NaAlSi3O8 (P-1): calculated and measured properties

### Volume
| source | value | notes |
|---|---|---|
| HSE06 | 12.96 Å³/atom | calculated |
| r²SCAN | 12.74 Å³/atom | calculated |
| expt. | 12.69 Å³/atom | 13 K, diffraction |
| expt. | 12.77 Å³/atom | diffraction |

### Transverse speed of sound
| source | value | notes |
|---|---|---|
| r²SCAN | 3.74 km/s | calculated |
| expt. | 3.75 km/s | albite |

### Shear modulus
| source | value | notes |
|---|---|---|
| r²SCAN | 36.8 GPa | calculated |
| expt. | 36 GPa | Hill average of elastic constants from surface acoustic waves |

### Static dielectric constant
| source | value | notes |
|---|---|---|
| HSE06 | 5.9 | calculated |
| r²SCAN | 5.67 | calculated |
| expt. | 5.5 | albite, ceramic, microwave frequency |
| expt. | 6 | albite, natural mineral, impurities and moisture may affect value |

### Young's modulus
| source | value | notes |
|---|---|---|
| r²SCAN | 92 GPa | calculated |
| expt. | 75 GPa | albite |
| expt. | 71.3 GPa | Na-feldspar |
| expt. | 74.9 GPa | albite |